First-principles data

Crystal & Symmetry & Case & Theory & Remark & Result & lab value \\
\hline
InLiO & P4$_{2}$22 & - & r2SCAN & - & atomic volume 17 Å³ per atom & - \\
NbMnCoAl & F$\bar{4}$3m & -1.5% biaxial strain in the (001) plane & LDA & - & softest optical mode frequency at q = 0 (negative if unstable) 233.2 cm⁻¹ & - \\
KLaZrTiO$_{6}$ & P2/m & - & PBEsol & - & atomic volume 13 Å³ per atom & - \\
LiAsSe$_{2}$ & P4/mmm & - & r2SCAN & - & E$_{f}$ -0.5 eV/atom & - \\
Sn5SSe2Te2 & Imm2 & - & PBEsol & - & atomic volume 28 Å³ per atom & - \\
bcc indium & - & - & WC & - & N(E) within ~0.2 eV of E$_{F}$ 0.469 states/eV per atom; average Fermi velocity 14.89 10⁵ m/s; single-crystal elastic constant C11 41.88 GPa; single-crystal elastic constant C12 43.46 GPa; single-crystal elastic constant C44 9.38 GPa & - \\
TiSO5 & Pnma & at 3 GPa & MACE-MPA-0+D3(BJ) (machine-learned potential) & - & atomic volume 14 Å³ per atom & TiSO5 (Pnma) at ambient pressure: volume = 12.95 Å³/atom (298 K, diffraction) \\
Ni & Fm-3m & - & ADP (force field) & - & longitudinal sound speed in the polycrystalline material 5.745 km s⁻¹; isotropic aggregate V$_{S}$ 3.090 km s⁻¹; Debye temperature Θ$_{D}$ from the average sound velocity 463.2 K & longitudinal speed of sound = 6.04 km/s (polycrystal, 295 K), transverse speed of sound = 2.96 km/s (293 K, isotropic solid), Debye temperature = 450 K (calorimetric, low-temperature limit) \\
Pb$_{3}$STe$_{2}$ & I4/mmm & +2.4% uniaxial strain along [001] & HSE06@PBE & - & theoretical lowest direct band-gap energy E$_{dir}$ 0.400 eV & - \\
AlIn3As4 & P-43m & - & LAK & - & theoretical E$_{gap}$ 0.9 eV & - \\
C & - & sheet, -1.5% uniaxial strain along a shortest lattice vector & GFN1-xTB (tight binding) & without LO-TO splitting & highest phonon wavenumber at q = 0 (without LO–TO splitting) 1543 cm⁻¹ & - \\
NiAl$_{3}$ (nickel trialuminide) & C2/m & - & PBE & doubtful: it includes the strain energy of another functional's geometry & E$_{f}$ -0.2 eV/atom & NiAl3 (orthorhombic, Pnma): formation enthalpy = -36 kcal/mol (298 K) \\